According to HSE06, NiMg3F8 [P2/m, monoclinic] (remark: doubtful) has a computed maximum bandgap in the neighbourhood of the Fermi energy of 6.411 eV. At the PBEsol0 level, Al5GaN4P2 [P31m] shows a computed maximum bandgap in the neighbourhood of the Fermi energy of 2.564 eV and a computed HOMO-LUMO gap of 2.564 eV. According to HSE06, neutral hafnium on the zirconium site (8-fold site) in TiZr2HfO8 [I-4, tetragonal] (supercell of 24 atoms) has a computed maximum bandgap in the neighbourhood of the Fermi energy of 5.085 eV and a computed HOMO-LUMO gap of 5.085 eV. According to HSE06@PBE, Ba substituting for Cs in CsLiSO4 [P63] (1 in 4) has a computed maximum bandgap in the neighbourhood of the Fermi energy of 4.886 eV, a computed HOMO-LUMO gap of 0.758 eV, a cell spin magnetic moment of 1 μ_B and a maximum site-projected spin moment of 0.075 μ_B. At the r²SCAN level, an arsenic-for-antimony substitution in AgRbCsSbCl6 [F-43m, cubic] (1 in every 4 substituted) shows a computed maximum bandgap in the neighbourhood of the Fermi energy of 1.384 eV and a computed HOMO-LUMO gap of 1.384 eV. According to r²SCAN, the neutral lithium interstitial in InSc7N8 [C2/m, monoclinic] (supercell of 32 atoms) has a computed maximum bandgap in the neighbourhood of the Fermi energy of 0.921 eV and a computed HOMO-LUMO gap of 0.000 eV. Experimentally, undoped MgSiN2 (Pna21) has a band gap of 5.6 eV (X-ray emission and absorption). According to LDA, a neutral silicon vacancy defect in orthorhombic MgSiN2 [Pna2_1, orthorhombic] (supercell of 32 atoms) has a computed maximum bandgap in the neighbourhood of the Fermi energy of 3.266 eV and a computed HOMO-LUMO gap of 0.000 eV. As measured, undoped PdK2Cl4 (P4/mmm) has an optical gap of 1.83 eV (single crystal, 8 K, optical absorption). At the vdW-DF-cx level, a neutral potassium vacancy defect in PdK2Cl4 [P4/mmm, tetragonal] ((001)-oriented, in-plane biaxial strain of +0.75%, supercell size 28 atoms) (remark: doubtful: the result may have an error that comes from the set-up or the analysis) shows a computed maximum bandgap in the neighbourhood of the Fermi energy of 1.470 eV. In experiments on Mg3P2 (Ia-3), the band gap is 1.6 eV (approximate value). According to HSE06@PBE, Mg3P2 [P-3m1, trigonal] has a computed maximum bandgap in the neighbourhood of the Fermi energy of 1.917 eV and a computed HOMO-LUMO gap of 1.917 eV. According to HSE03, neutral arsenic on the phosphorus site in Al2PAs [Pmn2_1, orthorhombic] (supercell of 32 atoms) has a computed maximum bandgap in the neighbourhood of the Fermi energy of 1.824 eV and a computed HOMO-LUMO gap of 1.824 eV. According to PBE+D3(BJ), neutral gallium on the indium site (site 3 of 3) in GaIn3Se4 [P3m1, trigonal] (supercell of 32 atoms) has a computed maximum bandgap in the neighbourhood of the Fermi energy of 0.323 eV and a computed HOMO-LUMO gap of 0.323 eV. According to HSE03, Hf2TiO6 [C222, orthorhombic] has a computed maximum bandgap in the neighbourhood of the Fermi energy of 5.782 eV and a computed HOMO-LUMO gap of 5.782 eV. According to PBEsol, an oxygen-for-hydrogen substitution (site 3 of 3) in SrBaLi2H6 [P4/mmm, tetragonal] (O doping level: 16.7%) has a computed maximum bandgap in the neighbourhood of the Fermi energy of 1.776 eV and a computed HOMO-LUMO gap of 0.000 eV. According to PBE, a neutral Si vacancy in Si2CN4 [Aea2] (28-atom cell) has a computed maximum bandgap in the neighbourhood of the Fermi energy of 3.723 eV and a computed HOMO-LUMO gap of 0.108 eV. At the r²SCAN level, B2Si13Sn15 [P1, triclinic] (distant dopant pair) shows a computed maximum bandgap in the neighbourhood of the Fermi energy of 0.598 eV and a computed HOMO-LUMO gap of 0.000 eV. According to PBE0, NaSi2N3 [Cm, monoclinic] has a computed maximum bandgap in the neighbourhood of the Fermi energy of 6.544 eV and a computed HOMO-LUMO gap of 6.544 eV. At the HSE06 level, Cr substituting for Ge in GeSiO4 [P21/c] (1 in 8) (remark: doubtful) shows a computed maximum bandgap in the neighbourhood of the Fermi energy of 1.898 eV. According to PBEsol, Ga substituting for Zn (site 4 of 4) in MgCdZn4O6 [P1] (1 in 8) has a computed maximum bandgap in the neighbourhood of the Fermi energy of 0.586 eV and a computed HOMO-LUMO gap of 0.000 eV. As measured, Mg0.25Zn0.75O (alloy, wurtzite, P63mc) has a band gap of 3.8 eV (film, 300 K, optical absorption). According to PBE, a fluorine-for-oxygen substitution in Zn3MgO4 [I222, orthorhombic] (-1.5% biaxial strain in the (100) plane, 1/16 doping) has a computed maximum bandgap in the neighbourhood of the Fermi energy of 1.149 eV and a computed HOMO-LUMO gap of 0.000 eV. According to rev-vdW-DF2, SnGeO2 [P4/nmm] has a computed maximum bandgap in the neighbourhood of the Fermi energy of 0.912 eV and a computed HOMO-LUMO gap of 0.912 eV. Experimentally, undoped WO3 (P21/c) has a band gap of 2.68 eV (bulk). At the PBEsol level, F substituting for O (next to 1 W) in WO3 [P-421m] (8.33% F) shows a computed maximum bandgap in the neighbourhood of the Fermi energy of 0.785 eV and a computed HOMO-LUMO gap of 0.000 eV. According to LDA, a neutral tellurium vacancy defect (next to 3 Cd and 1 Mg) in CdMgTe2 [P3m1, trigonal] (supercell of 36 atoms) has a computed maximum bandgap in the neighbourhood of the Fermi energy of 1.145 eV and a computed HOMO-LUMO gap of 1.145 eV. In experiments on Al0.5Ga1.5O3 (alloy, monoclinic beta, C2/m), the band gap is 5.15 eV (film, XPS energy loss onset). According to PBEsol, AlGa3O6 [Cm, monoclinic] has a computed maximum bandgap in the neighbourhood of the Fermi energy of 2.706 eV and a computed HOMO-LUMO gap of 2.706 eV. At the RPBE level, S substituting for Se in a sheet of HfZr2Se6 (1 in 24) shows a computed maximum bandgap in the neighbourhood of the Fermi energy of 0.349 eV and a computed HOMO-LUMO gap of 0.349 eV.